{"compound": "BaMg2La", "space_group": "Fm-3m, No. 225", "method": "r2SCAN", "volume [Å³/atom]": 36.1}
{"compound": "Co4Pd3Pt2", "space_group": "C2/m, No. 12", "method": "HSE06", "net magnetic moment [μB/atom]": 1.11}
{"compound": "Pb2In2S3Po2", "space_group": "P-3m1", "method": "HSE06", "calculated band gap [eV]": 0.00}
{"compound": "Na2TlAsO4", "space_group": "I-42m, No. 121", "method": "HSE06", "volume [Å³/atom]": 15.9}
{"compound": "Ti4FeAl2O", "space_group": "P-3m1, No. 164", "method": "HSE06", "remark": "doubtful: a missing or small moment may come from starting with too little spin, or none", "net magnetic moment [μB/atom]": 0.00}
{"compound": "Hf2SnS4Se2", "space_group": "P3m1, No. 156", "system": "(0001) biaxial strain, ε = +1.5%", "method": "rev-vdW-DF2", "median energy of the optical transitions [eV]": 4.006, "energy relative to the unstrained cell [meV/atom]": 4.610, "mean in-plane stress, positive in tension [GPa]": 2.138}
{"compound": "In3Ga5Sb5As3", "space_group": "Pmm2, No. 25", "system": "(100) biaxial strain, ε = +0.5%", "method": "r2SCAN", "lattice constant a [Å]": 4.310, "lattice constant b [Å]": 4.357, "lattice constant c [Å]": 24.68, "density [g/cm³]": 5.471, "mean distance to the nearest neighbour [Å]": 2.628, "shortest distance from Ga to its first shell of neighbours [Å]": 2.538}
{"compound": "C5H5NO3S", "space_group": "P21/c", "system": "at 6 GPa", "method": "rVV10", "volume [Å³/atom]": 8.2, "measured": "C5H5NO3S (P21/c) at ambient pressure: volume 10.26 Å³/atom (298 K, diffraction)"}